compound & symmetry & case & theory & volume per atom [Å3/atom] & experimental value \\
\hline
Al$_4$TiLa & #191 & +3% uniaxial deformation along [11$\bar{2}$0] & DFT-PBEsol & 19.9 & - \\
PtZnF$_6$ & #148 & +0.5% uniaxial deformation along [11$\bar{2}$0] & DFT-PBEsol & 12.4 & unstrained PtZnF6 (R-3): volume = 12.37 Å³/atom (diffraction) \\
SnZrBa$_2$O$_6$ & #123 & biaxially strained by +3.6% in the (110) plane & MACE-MPA-0+D3(BJ) (machine-learned potential) & 15.6 & - \\
TiSi$_2$O$_6$ & #5 & biaxially strained by +1.6% in the (001) plane & DFT-PBEsol & 15.2 & - \\